CoNi₃P₁₂ (space group R-3, No. 148) / DFT (r2SCAN) / theoretical density 4.30 g/cm3 / E_hull (compound itself excluded from the hull) 10 meV per atom / cohesive energy 4.07 eV atom⁻¹ / DOS at E_F 0.42 per eV per atom
Ti₂InC MAX phase / DFT-PBEsol / net magnetic moment μ 0.00 μB/atom
LaZnPO (space group P3m1, No. 156) / DFT (r2SCAN) / net magnetic moment μ 0.00 μB/atom
LaNiAsH (space group P4/nmm) / DFT (r2SCAN) / phonon-limited resistivity at 300 K along the most conductive direction (r2SCAN) 100.45 μΩ-cm
KHfF₅ (space group C222₁, No. 20) / r2SCAN+rVV10 / theoretical density 4.10 g/cm3 / cohesive energy 5.55 eV atom⁻¹
NaVWO₆ (space group P-1, No. 2) / hybrid DFT (HSE06) / calculated direct band gap 4.47 eV
SnS (space group Pnma, No. 62) / hybrid DFT (HSE06) / calculated direct band gap 0.98 eV [measured: smallest direct gap = 1.23 eV (20 K, photoreflectance)]
Os2SnGe2 (space group Pbcn) / r2SCAN+rVV10 / atomic volume 16.5 Å³/atom
ZrBeB₄ (space group Cmmm, No. 65) / DFT-PBE / formation enthalpy -0.50 eV atom⁻¹
ScRh₂Sn (space group Fm-3m, No. 225) / DFT (r2SCAN) / site magnetic moment (max.) 0.37 Bohr magnetons / magnetisation μ_0M 0.13 T / magnitude of the spin polarization at the Fermi level 26 % / energy gain of the FM state over the most stable alternative spin configuration 12 meV per magnetic atom
Ho₂CuSb₄ (space group P4₂/nmc, No. 137) / the Hubbard-I limit (on PBEsol, with multiplets scaled to measurement) / f-ion oxidation state (Hubbard-I) 3 / Hubbard-I excitation energy for fⁿ → fⁿ⁺¹ + valence-band hole 2.4 eV
KNb₂O₅ (space group I4₁/amd, No. 141) / DFT-PBEsol / theoretical density 5.13 g/cm3 / DOS at E_F 0.13 per eV per atom
NaAsF6 (space group R-3) / DFT (r2SCAN) / high-frequency dielectric constant ε_∞ 1.91
CaIn₄Sn₃ (space group P4/mmm, No. 123) / DFT-PBE / theoretical density 6.46 g/cm3 / E_hull (compound itself excluded from the hull) 49 meV per atom / cohesive energy 2.73 eV atom⁻¹ / DOS at E_F 0.54 per eV per atom
LiCaLaSe₃ (space group Imm2, No. 44), temperature: 300 / self-consistent phonons (a learned potential corrected by PBEsol, on DFT's structure as the potential relaxed it when warm) / lowest static phonon frequency in the superlattice at 300 K (SCPH, PBEsol-corrected potential) 24 1/cm / static SCPH frequency of the lowest cell-doubling mode at 300 K with a PBEsol-corrected potential 38 1/cm / static frequency of the lowest zone-center optical phonon at 300 K (SCPH, PBEsol-corrected potential) 72 1/cm / static-limit frequency of the lowest optical phonon at Γ, if it is IR-active, at 300 K from SCPH with a PBEsol-corrected interatomic potential 72 1/cm / 300 K anharmonicity metric σ computed by SCPH with a machine-learned force field corrected to PBEsol 0.28 / V(300 K) from SCPH with a PBEsol-corrected MLIP 25.88 Å³/atom
Na₄PtH₄ (space group I4/m, No. 87) / r2SCAN+rVV10 / minimum plasma energy over polarizations 3.30 eV / α_sol (flat surface) 50 % / plasmonic quality factor −ε_1/ε_2 at 633 nm 0.50 / reflectivity R(λ = 633 nm) 43 % / visible light transmittance of a film 10 nm thick 67 % / ΔR between polarizations at 633 nm 51 points